Sn₃TiS₃Se₅ in P3m1, No. 156, +0.8% uniaxial strain along [1-100] by HSE06+D3(BJ) (remark: doubtful: the cells may differ in a second way, such as a distortion that only some of them made, so their differences needn't come from the stated change) => computed min. direct gap 1.091 eV
RbC₂N₂Br in C2/m, No. 12 by GW (G0W0 from HSE06) => computed min. direct gap 8.769 eV
SnK₂Br₄ in C2/m, No. 12 by TPSS => computed min. direct gap 2.648 eV
SrCuAs in P63/mmc by HSE06 => computed min. direct gap 0.906 eV
wurtzite cadmium sulfide, +0.75% shear strain between [0001] and [1-100] by DSH => computed min. direct gap 2.582 eV; vs lab value: unstrained CdS (P63mc): band gap = 2.4 eV (bulk)
GaAlB2P4 in Pm, -1.6% biaxial strain in the (100) plane by HSE06 => computed min. direct gap 1.072 eV, total energy per atom referenced to zero strain 7.381 meV per atom, avg. in-plane stress (+ = tension) -4.772 GPa
RbLiTl2BrCl3 in Pm by RS-DDH => computed min. direct gap 5.511 eV
Mg2CdHgZnSe5 in Cm by r2SCAN => computed min. direct gap 1.425 eV
ScInW2O8 in P-3m1, at 6 GPa by HSE06 => computed min. direct gap 3.463 eV
ThSe₂Cl₂ in C2/m, No. 12, -1.5% biaxial strain in the (001) plane by HSE06+D3(BJ) => computed min. direct gap 1.971 eV, total energy per atom referenced to zero strain 2.857 meV per atom, avg. in-plane stress (+ = tension) -1.104 GPa
zinc-blende AlP in F-43m, +1.5% biaxial strain in the (111) plane by r2SCAN0 => computed min. direct gap 4.853 eV; vs lab value: unstrained AlP (F-43m): smallest direct gap = 3.62 eV (experimental value from Madelung's handbook)
HfSSe in P3m1 by HSE06+D3(BJ) => computed min. direct gap 1.777 eV